When YCuAlP [P4/nmm] is calculated with r2SCAN+rVV10, the ρ is 4.83 g cm⁻³, the decomposition energy (negative if stable) is 61 meV/atom, the atomisation energy per atom is 4.94 eV per atom and the density of states at the Fermi energy is 0.18 per eV per atom. We ran r2SCAN meta-GGA on Zr3Ta14Mn13 intermetallic [No. 123] and found that its shear modulus μ is 101 GPa and its Young's modulus of elasticity is 260 GPa. We ran r2SCAN+U on CuCd2O3 [P21/c] and found that its incompressibility is 144 GPa. We ran r2SCAN meta-GGA on MnTi6C6N [No. 148] and found that its incompressibility is 263 GPa. When monoclinic GaTlSe2 is calculated with r2SCAN+rVV10, the volume per atom is 27.7 Å³/atom. As measured, it has a volume of 28.00 Å³/atom (diffraction). We ran r2SCAN meta-GGA on the (210) face of cesium indium chloride (CsInCl3) [No. 225] (remark: perhaps lowered by a distortion) and found that its surface formation energy is 0.16 J/m2. We ran r2SCAN meta-GGA on K3MnGa2O10H4 [No. 1] and found that its shear modulus μ is 9 GPa and its Young's modulus of elasticity is 25 GPa. When the (10-11) face of strontium oxide (SrO2) [No. 194] is calculated with r2SCAN meta-GGA (remark: perhaps lowered by a distortion), the surface formation energy is 0.54 J/m2.